* cubic Ca2HgSi (Fm-3m, cubic): HSE shear modulus (Hill average) 32.65 GPa, Young's modulus (Hill average) 78.24 GPa, elastic constant C11 92.84 GPa, elastic constant C12 18.39 GPa, elastic constant C44 29.91 GPa, Poisson's ratio (Hill average) 0.198
* orthorhombic calcium trisulfide (Aea2, orthorhombic), -2.25% equibiaxial strain in (001), other strain components zero: PBE0 computed smallest direct gap 2.562 eV
* LiMg2AlO4 (I-42m): r²SCAN (remark: doubtful) hole mass (harmonic mean over directions) 3.674 m_e
* t-zirconium dioxide, under 10 GPa pressure: rigid-ion Morse (force field) (remark: doubtful) volume 10.7 Å³ per atom [measured: ZrO2 (P42/nmc) at ambient pressure: volume 11.16 Å³/atom (diffraction)]
* trigonal arsenic selenide (P-3m1, trigonal): r²SCAN+D3(BJ) lattice constant a 3.759 Å, lattice constant c 9.502 Å, density 5.524 g/cm³, mean distance to the nearest neighbour 2.648 Å [measured: As2Se3 (amorphous): density 4.58 g/cm³ (298 K)]
* cubic AlMo2W (Fm-3m, cubic): HSE (remark: without LO-TO splitting) top optical phonon 331 cm⁻¹
* orthorhombic CdPb3S3Se (Pmmm, orthorhombic): GGA-PBEsol energy of formation -0.52 eV per atom
* monoclinic O6Sr2TeZn (C2/m, monoclinic): HSE computed band gap 3.47 eV [measured: band gap 4.14 eV (powder, 298 K, diffuse reflectance)]